Au3TeF8 (space group C222) was studied in DFT (PBEsol), where its V/N equals 18.7 Å^3/atom. Within hybrid DFT (HSE06), Nb (space group Im-3m) (+0.8% biaxial strain in the (110) plane) is found to have a V/N of 17.9 Å^3/atom. Measurements on unstrained Nb (Im-3m) find a volume of 18.56 Å³/atom (diffraction). Within PET-OMAD-S (machine-learned potential), SnGeSe2 (space group Imma) is found to have a V/N of 23.9 Å^3/atom. Within DFT (PBEsol), Zr2CoPtSi2 (space group C2/m) is found to have a V/N of 15.3 Å^3/atom. ZnSn2Se3 (space group Immm) was studied in DFT (r2SCAN), where its V/N equals 24.5 Å^3/atom. Co2Al5 (space group P6_3/mmc) (-0.8% equibiaxial strain in (11-20)) was studied in DFT (r2SCAN), where its V/N equals 13.3 Å^3/atom. In the lab, unstrained Co2Al5 (P63/mmc) shows a volume of 13.67 Å³/atom (diffraction). Within DFT (PBEsol), Fe2Rh3Pt2Ni (space group Pmm2) is found to have a V/N of 13.0 Å^3/atom. Nb2O5 (diniobium pentoxide) (space group P-1) (under an applied pressure of 4 GPa) was studied in HSE06+D3, where its V/N equals 12.1 Å^3/atom. In the lab, Nb2O5 (C2/c) at ambient pressure shows a volume of 11.91 Å³/atom (diffraction). gaspéite (nickelous carbonate) (+2% uniaxial deformation along [1-100]) was studied in DFT (PBEsol) (remark: not the ground state), where its V/N equals 8.8 Å^3/atom. As measured, unstrained NiCO3 (R-3c) has a volume of 9.05 Å³/atom (diffraction). Within DFT (PBEsol), LiNbO3-type ZnGeO3 (space group R3c) (-0.8% biaxial strain in the (11-20) plane) is found to have a V/N of 9.5 Å^3/atom. Within DFT (PBEsol), PtRhNiAl3 (space group P4mm) (-2.4% uniaxial deformation along [110]) is found to have a V/N of 13.0 Å^3/atom. Within PET-OMat-S (machine-learned potential), MgCo2Pd9 (space group I4/mmm) is found to have a V/N of 14.8 Å^3/atom. HfSi3C4 (space group Amm2) was studied in MACE-MPA-0 (machine-learned potential), where its V/N equals 12.0 Å^3/atom. Cu2ZnGeSe3Te (space group Cm) was studied in SevenNet-l3i5 (machine-learned potential), where its V/N equals 23.8 Å^3/atom. Within DFT (PBEsol), La5YAs6 (space group C2/m) is found to have a V/N of 27.7 Å^3/atom. Mg3La4Ge (space group P4/mmm) was studied in DFT (PBEsol), where its V/N equals 28.6 Å^3/atom. TaNb2Mo2W6 (space group Cm) was studied in SevenNet-0 (machine-learned potential), where its V/N equals 16.7 Å^3/atom. Within HSE06+D3, VNO2F6 (space group Cmmm) (under an applied pressure of 0.5 GPa) is found to have a V/N of 12.7 Å^3/atom. LaPdInGa2 (space group Imm2) (+4.5% equibiaxial strain in (100)) was studied in SevenNet-l3i5 (machine-learned potential), where its V/N equals 22.5 Å^3/atom. Mo5Cu (space group C2/m) was studied in hybrid DFT (HSE06), where its V/N equals 15.1 Å^3/atom. K2BaIrO4 (space group I-4m2) (-2% biaxial strain in the (001) plane) was studied in DFT (PBEsol), where its V/N equals 16.8 Å^3/atom. Within DFT (r2SCAN), PbHgSeTe (space group P3m1) is found to have a V/N of 37.6 Å^3/atom. YNiIn (space group Pnma) was studied in DFT (r2SCAN), where its V/N equals 20.2 Å^3/atom. Within DFT (PBEsol), Al2TeO6 (space group P-31m) is found to have a V/N of 9.3 Å^3/atom. Sr2HfPtO6 (space group Fm-3m) was studied in DFT (PBEsol), where its V/N equals 12.9 Å^3/atom. IF5 (iodine(V) fluoride) (space group Cmc2_1) was studied in rev-vdW-DF2, where its V/N equals 16.7 Å^3/atom. When IF5 (C2/c) is measured, the volume is 15.91 Å³/atom (diffraction). Cr5B3 (space group I4/mcm) (at 6 GPa) was studied in MACE-MPA-0 (machine-learned potential), where its V/N equals 9.0 Å^3/atom. Experiment gives Cr5B3 (I4/mcm) at ambient pressure a volume of 9.18 Å³/atom (diffraction). Within DFT (r2SCAN), RuIr3O8 (space group Immm) (-3% equibiaxial strain in (100)) is found to have a V/N of 10.2 Å^3/atom. Within HSE12s, Sr3SnS (space group Pm-3m) is found to have a V/N of 35.9 Å^3/atom. Within hybrid DFT (HSE06), NaScAg2Cl6 (space group R3) (at 1.5 GPa) is found to have a V/N of 23.5 Å^3/atom. Within HISS, Cu3CS4 (space group I-42m) (+0.5% uniaxial strain along [001]) is found to have a V/N of 15.4 Å^3/atom. Within LAK, Ti4N3 (space group I4/mmm) is found to have a V/N of 11.1 Å^3/atom.